| Formula | Space group | System | Method | Remark | Calculated E_gap [eV] | expt. |
|---|---|---|---|---|---|---|
| triclinic ordered Mg0.25Cd0.5Zn0.25Te0.9375Se0.0625 | P1, triclinic | - | HSEsol | - | 2.0 | - |
| Nb6PdGa | Pm-3 | - | r2SCAN | - | 0.0 | - |
| Sc5Cu2Sb | I4/mcm | - | PBEsol | - | 0.0 | - |
| monoclinic Li16Fe8CrB7O32 | C2, monoclinic | - | HSE06 | - | 2.0 | - |
| wadeite-type Rb2SnSi3O9 | - | - | HSE06 | - | 6.0 | - |
| AgBi8Ga16S31 | P1 | - | r2SCAN | - | 0.5 | - |
| tetragonal CaSiP2 | P41212, tetragonal | - | DD-RSH-CAM | - | 1.8 | - |
| orthorhombic chromium boride Cr3B4 | Immm, orthorhombic | - | r2SCAN | - | 0.0 | band gap = 0 eV (metallic, no gap) |
| orthorhombic rubidium barium arsenide RbBa2As5 | Cmc21, orthorhombic | - | HSE06 | - | 0.9 | - |
| orthorhombic yttrium indium nitride Y7In3N2 | Cmmm, orthorhombic | - | r2SCAN+rVV10 | - | 0.0 | - |
| NdCuOTe | P4/nmm | - | HSE06 | 4f levels left out | 2.3 | band gap = 2.26 eV (293 K, optical absorption edge) |
| monoclinic Ba5Si8O21 | C2/c, monoclinic | - | r2SCAN+rVV10 | - | 5.2 | - |
| Ca16SnGe15O48 | P-1 | - | r2SCANh | - | 3.8 | - |
| tetragonal Bi2OS2 | P4/nmm, tetragonal | - | rev-vdW-DF2 | - | 0.9 | band gap = 0.99 eV (tetragonal layered, CeOBiS2 type, powder, diffuse reflectance) |
| orthorhombic zirconium nickel germanide ZrNiGe2 | Pbam, orthorhombic | - | r2SCAN | - | 0.0 | - |
| triclinic calcium osmium vanadium oxide Ca12OsV7O32 | P1, triclinic | - | HSE06 | - | 2.3 | - |
| orthorhombic CaZrO3 | Pnma, orthorhombic | - | r2SCAN+rVV10 | - | 4.6 | - |
| trigonal scandium indium oxide Sc2In4O9 | P-3c1, trigonal | - | HSE06 | - | 4.1 | - |
| tetragonal Ca-Cu-Sn compound CaCu2Sn2 | P4/nmm, tetragonal | - | r2SCAN | - | 0.0 | - |
| tetragonal lithium copper telluride LiCuTe | P4/nmm, tetragonal | - | HSE06 | - | 2.0 | - |
| SnV3O8 | P2 | - | HSE06 | - | 1.3 | - |
| monoclinic strontium zinc arsenide Sr2Zn2As3 | C2/m, monoclinic | - | G0W0 with spin-orbit coupling | - | 0.8 | - |
| orthorhombic Ca3SiO | Pnma, orthorhombic | - | GW (G0W0 from r2SCAN) | - | 0.8 | band gap = 0.87 eV (powder, diffuse reflectance) |
| monoclinic bismuth scandium selenide Bi3ScSe6 | P21/m, monoclinic | - | HSE06 | - | 1.2 | - |
| rhombohedral CuGeAsSe | R3m, rhombohedral | - | HSE06+D3 | - | 0.0 | - |
| Ag2CdSiSe3S | Cm | - | DD-r2SCANH with spin-orbit coupling | - | 1.8 | - |
| MgZn2S3 | Cmc21 | - | r2SCANh | - | 3.9 | - |
| rhombohedral CuAlP2S6 | R3, rhombohedral | - | HSE06 | - | 3.2 | - |
| hexagonal Sc-Hf compound Sc5Hf | P-62m, hexagonal | no spin | r2SCAN | - | 0.0 | - |
| tetragonal Sc-Mg-Hf compound Sc2MgHf | P4/mmm, tetragonal | - | r2SCAN+rVV10 | - | 0.0 | - |
| Ac3AlS6 | Cmc21 | - | HSE06 | - | 3.4 | - |
| double perovskite La2MgPtO6 | - | - | HSE06 | - | 3.9 | - |